First-principles data

| Crystal | Space group | System | expt. | Method | Result |
|---|---|---|---|---|---|
| Co2B | I4/mcm | - | ordered moment 0.76 μB (tetragonal I4/mcm, for Co, magnetization) | DFT-LDA | density of states within about 0.2 eV of the Fermi level 1.134 states/eV per atom; spin polarisation near the Fermi level -50.20 %; largest spin moment on one atom 0.897 μB |
| HfZr2N3 | P-6m2 | biaxial ε_∥ = +1%, (0001) plane | - | PET-OMAD-S (machine-learned potential) | energy relative to the unstrained cell 3.724 meV/atom; mean in-plane stress, positive in tension 5.078 GPa |
| cubic BaTiO3 | Pm-3m | -1.5% biaxial strain in the (110) plane | - | CHGNet 0.3.0 (machine-learned potential) | energy relative to the unstrained cell 5.804 meV/atom; mean in-plane stress, positive in tension -4.827 GPa |
| Au4InSb | F-43m | at a pressure of 2 GPa | - | RPBE | volume 21.4 Å³ per atom |
| BaSrHfZrO6 | F-43m | - | - | r2SCAN meta-GGA | mean electron mass 0.51 electron masses |
| zinc blende cadmium monosulfide | - | - | CdS (P63mc): shear modulus 15 GPa, Young's modulus 42 GPa; CdS (hexagonal, P63mc): Poisson's ratio 0.38 (293 K, polycrystal average from single-crystal data) | PET-OMat-S (machine-learned potential) | shear modulus (Hill average) 18.56 GPa; Young's modulus (Hill average) 49.91 GPa; elastic constant C11 68.02 GPa; elastic constant C12 46.44 GPa; elastic constant C44 26.67 GPa; Poisson's ratio (Hill average) 0.345 |
| C15 ScAl2 | - | - | - | DFT-LDA | density of states within about 0.2 eV of the Fermi level 0.635 states/eV per atom |
| GaAl5N4As2 | P3m1 | biaxial ε_∥ = +1.5%, (0001) plane | - | DFT (PBE) | strain normal to the (0001) plane -0.952 % |
| Cr3Si | Pm-3n | at 8 GPa | - | SCAN | density of states within about 0.2 eV of the Fermi level 0.613 states/eV per atom |
| Ga6PAs5 | P3m1 | - | - | r2SCAN meta-GGA | energy of formation -0.46 eV per atom |
| ordered Sc0.6In0.4N | R-3m | biaxial ε_∥ = +0.75%, (0001) plane | - | DFT (PBE) | volume 12.2 Å³ per atom |
| CoNiAu2Sn4 | P2/m | - | - | PET-OMat-S (machine-learned potential) | energy of formation -0.19 eV per atom |
| TiPdSi2 | P21/m | at a pressure of 9 GPa | - | DFT (PBE) | density of states within about 0.2 eV of the Fermi level 0.321 states/eV per atom |
| K3ScF6 | Fm-3m | at the lattice parameters of K3FeF6 | - | DFT (PBEsol) | mean distance to the nearest neighbour 2.255 Å; mean distance from the Sc site to its 6 nearest neighbours 1.988 Å |
| Ga4AlP4As | Imm2 | -0.8% biaxial strain in the (001) plane | - | DFT (PBEsol) | lattice constant a 3.850 Å; lattice constant b 3.851 Å; lattice constant c 27.60 Å; density 4.096 g/cm³; mean distance to the nearest neighbour 2.362 Å; shortest distance from Al to its first shell of neighbours 2.363 Å |
| CuTe (cupric telluride) | Fm-3m | - | - | rev-vdW-DF2 | density of states within about 0.2 eV of the Fermi level 0.522 states/eV per atom; mean Fermi velocity 9.130 10⁵ m/s; shear modulus (Hill average) 23.62 GPa; Young's modulus (Hill average) 64.29 GPa; Poisson's ratio (Hill average) 0.361; longitudinal speed of sound in a polycrystal 3.740 km/s |